Computed values

compound; space group; case; lab value; theory; remark; result
CaSnTeO6; P312, No. 149; -; -; r2SCAN meta-GGA; -; bulk modulus B 107 GPa
Ba3TiO5; I4/mcm, No. 140; (112) surface plane; -; r2SCAN meta-GGA; -; surface energy σ 0.75 J m-2
NbNiAs2; Pnma, No. 62; (210) surface plane, no spin; -; r2SCAN meta-GGA; -; work function Φ 4.61 eV
TiNiSi-type HoPdAl; -; -; -; r2SCAN meta-GGA; 4f moments left out; net spin moment 0.00 μB per atom
K2WSe4; Pnma, No. 62; -; -; AMSET (on HSE06's bands); -; "electron mobility (μe) in the PD 8.4 cm²/(V s); photodiode hole mobility μh 6.8 cm²/(V s)"
GaCrTeO6; P42nm, No. 102; -; -; Meep, on r2SCAN with the gap of HSE06; -; "wire-grid polarizer extinction ratio at 365 nm 0.0 dB; transmittance of the wire-grid polariser at a wavelength of 365 nm 96 %"
wurtz-stannite Cu2ZnSiS4; -; -; -; phonons at Γ and the response to a field (r2SCAN); -; "static permittivity entered in the AMSET transport calculation 8.8; effective polar optical phonon energy ħω_po 38 meV"
PbZrO4; P2/c, No. 13; -; -; r2SCAN+rVV10; -; "ρ_calc 7.70 g/cc; formation energy with respect to competing phases 39 meV atom⁻¹; E_coh 5.76 eV/atom"
Ag5In2Cl12; C2/m, No. 12; -; -; r2SCAN meta-GGA; -; heat of formation -0.93 eV/atom
ordered Mg0.5Cd0.5Te; R3m, No. 160; -; -; Boltzmann equation in r2SCAN+rVV10; -; "proportion of κL due to wave-like phonon tunnelling at 300 K (Boltzmann equation, r2SCAN) 1.00 %; κL,max/κL,min at 300 K (r2SCAN, BTE) 1.15; smallest principal value of the lattice thermal conductivity tensor at 300 K from the Boltzmann transport equation with r²SCAN 5.27 W/mK; r2SCAN Boltzmann-equation mean phonon linewidth relative to frequency at 300 K 1.40 %; isotropically averaged lattice contribution to the thermal conductivity at 300 K (vdW-corrected r2SCAN) 5.8 W/mK"
ordered Ga0.5Al0.5N; Pmc21, No. 26; -; -; HSE06 hybrid DFT; -; calculated smallest direct band-gap energy Eg,dir 4.38 eV
Ti4Al5; I4/mmm, No. 139; (100) surface plane; -; r2SCAN meta-GGA; -; surface energy σ 1.97 J m-2
TlHoTe4; P4/nbm; -; -; r2SCAN meta-GGA; -; average volume per atom 33.5 Å^3/atom
CrB-type VB; -; -; -; r2SCAN meta-GGA; -; "middle principal plasma frequency normalised by the highest 0.99; solar absorptance αs (flat surface) 43 %; light transmittance τv of a layer of thickness 10 nm under daylight illumination 26 %; plasmonic FOM (−Re ε/Im ε) at 633 nm 0.00; reflectivity R(λ = 633 nm) 54 %; reflectance difference between polarizations at 633 nm 6 points"
CaMg2F6; P42/mnm, No. 136; -; -; r2SCAN meta-GGA; -; "ion-clamped dielectric constant 2.00; lowest optical phonon frequency at Γ 61 1/cm; highest phonon frequency at Γ with the non-analytical term correction 578 1/cm"
KLiZnO2; C2/m, No. 12; -; -; HSE06 hybrid DFT; -; average volume per atom 12.9 Å^3/atom
karrooite (MgTi2O5); -; -; -; DD-RSH-CAM; -; calculated Eg^dir − Eg (DD-RSH-CAM) 0.06 eV
AgMgGaSe3; Cc; -; -; r2SCAN+rVV10; -; net spin moment 0.00 μB per atom
Sc2RhIn; P4/mmm, No. 123; -; -; r2SCAN meta-GGA; -; net spin moment 0.00 μB per atom
Co4Ni3; P63/m, No. 176; (12-31) surface plane; -; r2SCAN+rVV10; -; work function Φ 4.86 eV
NaAl2Ge2; P63/mmc; -; -; r2SCAN meta-GGA; -; average volume per atom 21.6 Å^3/atom
ilmenite CdTiO3; R-3; -; CdTiO3 (R-3): band gap 4.03 eV (film, 174.85 nm, UV-Vis transmission); r2SCAN meta-GGA; -; calculated band gap 3.51 eV
NaCaSiO3(OH); P21, No. 4; -; volume 11.62 Å³/atom (diffraction); r2SCAN meta-GGA; -; average volume per atom 11.6 Å^3/atom
Ca2V3O8; C2/m, No. 12; -; -; r2SCAN meta-GGA; -; "κ-weighted median phonon MFP (r2SCAN, BTE, 300 K) 24.9 nm; proportion of heat-carrying phonon scattering due to four-phonon interactions in an r2SCAN BTE calculation at 300 K 4.5 %"